Simulation summary

At the hybrid DFT (HSE06) level, Cu₃V (Pm3̄m) shows a C44 of 61.07 GPa, a maximum site-projected spin moment of 2.766 μ_B, a Poisson's ratio νH in the Hill approximation of 0.323, a polycrystalline longitudinal sound velocity of 4.798 km/s, a speed of sound (shear waves, polycrystal) of 2.455 km/s and a Debye temperature ΘD from the average sound velocity of 345.7 K.
According to DFT (LDA), S (C222₁) (under biaxial strain of -1.5% in the (001) plane) has an average volume per atom of 21.5 Å³ per atom. Experiment gives unstrained S (Fddd) a volume of 25.76 Å³/atom (298 K, diffraction).
According to rev-vdW-DF2, Hg₄Pb₃S₄Sn (P3m1) has a direction-averaged hole mass mh (harmonic mean) of 0.650 m_e and a ΔE_mix vs. P3m1 HgSnS and P3m1 HgPbS of -2.593 meV atom⁻¹.
According to SevenNet-0 (machine-learned potential), IrSc₂Ti₃ (R3̄m) (remark: doubtful: it relaxed to a cell whose proportions differ from the given one's by over 8%) has a formation energy of -0.42 eV/atom.